Calculated properties

formula	symmetry	case	method	remark	result	experimental value
rhombohedral Bi2Se3	R-3m	-	PET-OMat-S+D3(BJ) (machine-learned potential)	-	lowest optical phonon at the zone centre (negative if imaginary) 41.26 cm⁻¹	-
AlAg2YH8	I-4	-	GGA-PBE	-	calculated smallest direct gap 0.971 eV	-
α-VNaO2	-	+3% (001) biaxial strain	GGA-PBEsol	not the ground state	calculated band gap 0.0 eV	-
B2 AlPt	-	-	TPSS	-	density of states within about 0.2 eV of the Fermi level 0.336 states/eV per atom; mean Fermi velocity 9.458 10⁵ m/s; energy relative to the P213 structure 100.4 meV/atom	-
Y2AlN3	P-3m1	at 8 GPa	GGA-PBE	-	volume 12 Å³/atom	-
BiSbS3	-	nanosheet	MACE-MPA-0 (machine-learned potential)	without LO-TO splitting	highest zone-center phonon frequency 307 cm-1	-
Ba2SnPbO6	P4/mmm	-	MACE-MPA-0 (machine-learned potential)	-	elastic constant C44 59.79 GPa; Poisson's ratio (Hill average) 0.260; longitudinal speed of sound in a polycrystal 5.266 km/s; transverse speed of sound in a polycrystal 2.999 km/s; elastic Debye temperature 397.6 K	-
cubic lanthanum indate	-	-	GGA-PBEsol	-	volume 14 Å³/atom	LaInO3 (Pnma): volume = 13.97 Å³/atom (295 K, diffraction)
ordered InP0.25As0.5Sb0.25	Pmm2	-	GGA-PBEsol	doubtful	shear modulus (Hill average) 21.40 GPa; Young's modulus (Hill average) 56.68 GPa; Poisson's ratio (Hill average) 0.325; Vickers hardness (empirical estimate) 3.231 GPa; longitudinal speed of sound in a polycrystal 3.889 km/s; transverse speed of sound in a polycrystal 1.982 km/s	-
cubic BTO	-	uniaxial strain ε = -0.5% along [110]	GLLB-SC	-	calculated band gap 3.8 eV	unstrained BaTiO3 (Pm-3m): band gap = 3.41 eV (thermal gap from high-temperature equilibrium conductivity (above 600 C), conductivity minimum vs PO2)
ReMoSe4	P-6m2	-	LDA (VWN)	-	density of states within about 0.2 eV of the Fermi level 0.554 states/eV per atom	-
In8TeSSe6	Cm	-0.8% biaxial strain in the (100) plane	PBE+D3(BJ)	-	volume 29 Å³/atom	-
TiSnSrBaO6	Pmm2	-	GGA-PBE	-	calculated band gap 2.5 eV	-
ordered Bi2Te0.5Se0.5	P-3m1	-	r2SCAN+D3(BJ)	-	formation energy -0.1 eV/atom	-
Mg2ZnO3	P-3m1	+0.5% biaxial strain in the (11-20) plane	PET-MAD-S 1.6 (machine-learned potential)	-	volume 10 Å³/atom	-
ordered Sn2.5Ge0.5C2	P3m1	-	PET-OMAD-S (machine-learned potential)	doubtful: it relaxed to a cell whose proportions differ from the given one's by over 8%	bulk modulus 104 GPa	-